Computed values

We ran PBEsol on CaBa3H8 in Pm-3m, No. 221 and found that its calculated widest gap near the Fermi level is 0.360 eV and its calculated gap between filled and empty levels is 0.360 eV. As measured, undoped C (diamond, Fd-3m) has a band gap of 5.5 eV (bulk). When O(C) in rhombohedral graphite (C) (1 in every 32 substituted) is calculated with rev-vdW-DF2, the calculated widest gap near the Fermi level is 0.531 eV and the calculated gap between filled and empty levels is 0.347 eV. We ran PBE on SnC in P63mc and found that its calculated widest gap near the Fermi level is 1.716 eV and its calculated gap between filled and empty levels is 1.716 eV. When CrMo3S4Se4 in P3m1, No. 156 is calculated with HSE06, the calculated widest gap near the Fermi level is 0.213 eV and the calculated gap between filled and empty levels is 0.213 eV. We ran HSE06+D3(BJ) on V(As)^{0} in Al2PAs in R3m, No. 160 (simulation box of 28 atoms) and found that its calculated widest gap near the Fermi level is 1.410 eV, its calculated gap between filled and empty levels is 0.400 eV and its largest spin moment on one atom is 0.140 μB. We ran rev-vdW-DF2 on Sb(Se) (site 4 of 4) in Ga2SeS in P3m1, No. 156 (1 in every 12 substituted) (remark: doubtful) and found that its calculated widest gap near the Fermi level is 0.208 eV. We ran LDA on As(Ge) in Si3C2Ge in C2, No. 5 (x_As = 16.7%) and found that its calculated widest gap near the Fermi level is 0.392 eV and its calculated gap between filled and empty levels is 0.000 eV. When GeBi3SbTe7 in P3m1 is calculated with HSE06@PBE, the calculated widest gap near the Fermi level is 0.588 eV and the calculated gap between filled and empty levels is 0.588 eV. Experimentally, undoped SiO2 (amorphous, fused silica) has a band gap of 8.9 eV. We ran r2SCAN on S(O) (site 2 of 2) in SiO2 in P6322, No. 182 (1 in every 24 substituted) and found that its calculated widest gap near the Fermi level is 4.982 eV and its calculated gap between filled and empty levels is 4.982 eV. We ran r2SCAN on P(S) (site 2 of 6) in Zn5CdS6 in P3m1, No. 156 (1 in every 18 substituted) and found that its calculated widest gap near the Fermi level is 2.159 eV and its calculated gap between filled and empty levels is 0.000 eV. When C(N) in cubic spinel Ge3N4 (x_C = 12.5%) is calculated with PBE+D3, the calculated widest gap near the Fermi level is 1.072 eV and the calculated gap between filled and empty levels is 0.000 eV. When Si0.5Ge0.5 (alloy, amorphous) is measured, the optical gap is 1.45 eV (film, hydrogenated a-Si,Ge:H, about 50 at.% Ge, glow discharge, Tauc plot). We ran r2SCAN on B(Si) (site 4 of 4) in SiGe in P3m1, No. 156 (1 in every 16 substituted) and found that its calculated widest gap near the Fermi level is 0.507 eV and its calculated gap between filled and empty levels is 0.000 eV. Experimentally, AlN (P63mc) has a band gap of 6.2 eV (wurtzite, 298 K). We ran PBE0@PBE on AlN and found that its calculated widest gap near the Fermi level is 6.038 eV and its calculated gap between filled and empty levels is 6.038 eV. We ran HSE06@PBE on GeSiO4 in P-421m, No. 113 and found that its calculated widest gap near the Fermi level is 4.951 eV and its calculated gap between filled and empty levels is 4.951 eV. We ran r2SCAN on a neutral Hg-on-Cd antisite (site 4 of 5) in Cd5HgS6 in P3m1 (36-atom cell) and found that its calculated widest gap near the Fermi level is 0.989 eV and its calculated gap between filled and empty levels is 0.989 eV. We ran PBEsol on V(Sb)^{0} in LaBa2SbO6 in R-3, No. 148 (simulation box of 40 atoms) and found that its calculated widest gap near the Fermi level is 3.604 eV and its calculated gap between filled and empty levels is 0.000 eV. When monoclinic NaOH is calculated with mBJ, the calculated widest gap near the Fermi level is 6.815 eV and the calculated gap between filled and empty levels is 6.815 eV. When GeSi3O8 in C2, No. 5 is calculated with PBE0, the calculated widest gap near the Fermi level is 7.311 eV and the calculated gap between filled and empty levels is 7.311 eV. Experiment gives undoped Hf2SSe3 (alloy, P-3m1) a band gap of 1.35 eV (300 K, optical absorption edge). We ran PBE+D3(BJ) on P(S) in Hf2SSe3 in P-3m1, No. 164 (1 in every 6 substituted) and found that its calculated widest gap near the Fermi level is 0.216 eV and its calculated gap between filled and empty levels is 0.000 eV. Measurements on undoped ZnTe (cubic, F-43m) find a band gap of 2.25 eV (300 K). We ran HSE06@PBE on O(i)^{0} in ZnTe (simulation box of 32 atoms) and found that its calculated widest gap near the Fermi level is 2.036 eV and its calculated gap between filled and empty levels is 2.036 eV. When MoW3O12 in P4, No. 75 is calculated with revPBE, the calculated widest gap near the Fermi level is 0.710 eV and the calculated gap between filled and empty levels is 0.710 eV. Experiment gives ZrO2 (phase not stated) a band gap of 5.7 eV (approximate). We ran HSE06@PBE on anatase-type ZrO2 and found that its calculated widest gap near the Fermi level is 5.892 eV and its calculated gap between filled and empty levels is 5.892 eV. We ran PW91 on Al2ScN3 in P-3m1, No. 164 and found that its calculated widest gap near the Fermi level is 2.031 eV and its calculated gap between filled and empty levels is 2.031 eV. We ran HSEsol on Zn3Cd2MgO6 in P3m1, No. 156 and found that its calculated widest gap near the Fermi level is 1.375 eV and its calculated gap between filled and empty levels is 1.375 eV. Experimentally, undoped LaCl3 (P63/m) has a band gap of 7.0 eV. We ran r2SCAN on V(La)^{0} in hexagonal LaCl3 in P63/m, No. 176 (simulation box of 24 atoms) and found that its calculated widest gap near the Fermi level is 3.974 eV and its calculated gap between filled and empty levels is 0.050 eV. When undoped Si3N4 (amorphous) is measured, the band gap is 5.0 eV (298 K). When Al(Si) in willemite-II Si3N4 (1 in every 12 substituted) is calculated with WC, the calculated widest gap near the Fermi level is 3.897 eV and the calculated gap between filled and empty levels is 0.000 eV. In experiments on undoped Sr3Sc2Cu2O5S2 (I4/mmm), the band gap is 3.1 eV. We ran TPSS on Se substituting for S in Sr3Sc2Cu2O5S2 in I4/mmm (1 in 4) and found that its calculated widest gap near the Fermi level is 1.932 eV and its calculated gap between filled and empty levels is 1.932 eV. We ran PBE on Hf(Ti)^{0} in TiHfS4 in Pc, No. 7 (simulation box of 24 atoms) and found that its calculated widest gap near the Fermi level is 0.673 eV and its calculated gap between filled and empty levels is 0.673 eV. When InAl2Sb3 in I-4m2 is calculated with PBEsol, the calculated widest gap near the Fermi level is 0.776 eV and the calculated gap between filled and empty levels is 0.776 eV. In experiments on SiC (P63mc), the band gap is 3.3 eV (2H, indirect). When 2H-SiC in P63mc, No. 186 is calculated with LDA, the calculated widest gap near the Fermi level is 2.165 eV and the calculated gap between filled and empty levels is 2.165 eV. We ran PBE on AlInScN3 in P3m1, No. 156 and found that its calculated widest gap near the Fermi level is 1.720 eV and its calculated gap between filled and empty levels is 1.720 eV. When O substituting for N (site 1 of 2) in AsPN2F4 in Cm (1 in 6) is calculated with LDA, the calculated widest gap near the Fermi level is 2.756 eV and the calculated gap between filled and empty levels is 0.470 eV.